DFT results

## GaAlO3 (Cm, no. 8)
HSEsol results
calculated band gap: 4.9 eV
observed: GaAlO3 (alloy, R-3c): band gap 6.45 eV (film, XPS energy-loss onset)

## YInO3 (R32, no. 155)
r2SCAN results
calculated band gap: 3.3 eV
observed: YInO3 (P63cm): band gap 3.8 eV (powder, diffuse reflectance edge)

## W3VS8 (Pmm2, no. 25), [001], [100] shear strain component = +2.4%
GFN1-xTB (tight binding) results
calculated band gap: 0.0 eV

## SnWTe4 (P3m1, no. 156)
LDA results
calculated band gap: 0.0 eV